crystal; symmetry; case; method; remark; result; measured
tetragonal LaLuS2; P4/mmm, #123; -; MACE-MPA-0 (machine-learned potential); -; bulk modulus K 91 GPa; -
tetragonal BaPtZnGa2; I-4m2, #119; -; DFT-r2SCAN; -; c-axis resistivity–mean free path product 22.89 10⁻¹⁶ Ω m²; -
CsK2BiF6; R3; -; DFT-HSE06; -; computed minimum direct band gap 6.269 eV; -
monoclinic YTl2BiSe2S2; P2/m, #10; -; DFT-r2SCAN; -; "density ρ 6.803 g cm⁻³; mean NN distance 2.930 angstrom; a 7.216 angstrom; length of lattice vector b 4.135 angstrom; c-axis lattice parameter 7.969 angstrom; lattice angle β of the conventional cell 107.6 °"; -
wurtzite ZnTe; P63mc, #186; -; DFT-PBEsol; -; V/N 27.9 A^3/atom; volume 27.59 Å³/atom (diffraction)
trigonal Hg2MgSSe2; P3m1, #156; -; HISS; -; "computed minimum direct band gap 0.837 eV; harmonic mean of the directional hole effective masses 0.250 m0"; -
rhombohedral Mg2AlBiO6; R3, #146; -; DFT (LDA); -; "ε_∞ (isotropic average) 4.312; isotropically averaged refractive index n(λ → ∞) 2.077; optical anisotropy Δn (n_e − n_o) -0.164"; -
tetragonal RuRh3Ga4; P4/mmm, #123; -; rMS-RPBEl; -; heat of formation -0.66 eV/atom; -
β-TeO3; -; biaxially strained by -3% in the (11-20) plane; DFT-r2SCAN; -; "a 4.847 angstrom; c-axis lattice parameter 12.69 angstrom; density ρ 6.646 g cm⁻³; mean NN distance 1.896 angstrom; shortest O–neighbor distance in the first coordination shell 1.888 angstrom; longest O–neighbour distance in the first coordination sphere 1.914 angstrom"; unstrained TeO3 (R-3c): a = 4.896, c = 13.022 Å (diffraction), density 5.07 g/cm³
monoclinic WNbS2TeSe; Pm, #6; -; LAK; doubtful: it includes the strain energy of another functional's geometry; heat of formation -0.70 eV/atom; -
RbInC2O6; R-3; -; DFT-PBEsol; -; bulk modulus K 51 GPa; -
rhombohedral YBiO3; R3c, #161; -; CAM-B3LYP; -; computed bandgap energy 7.51 eV; YBiO3 (defective fluorite-type cubic, Fm-3m): smallest direct gap 3.6 eV (film, spectroscopic ellipsometry and optical transmission)
hexagonal Ag2SbTe; P-6m2, #187; -; DFT-r2SCAN; -; c-axis resistivity–mean free path product 9.667 10⁻¹⁶ Ω m²; -
cubic LiScPtSn; F-43m, #216; -; DFT-r2SCAN; -; electron effective mass 1.66 m0; -
orthorhombic CaLaNi2Si4; Amm2, #38; 6 GPa; DFT-r2SCAN; without LO-TO splitting; highest-frequency Γ mode without LO–TO splitting 423 cm⁻¹; -
cubic Ni7Au; Fm-3m, #225; -; DFT-PBEsol; without LO-TO splitting; highest-frequency Γ mode without LO–TO splitting 310 cm⁻¹; -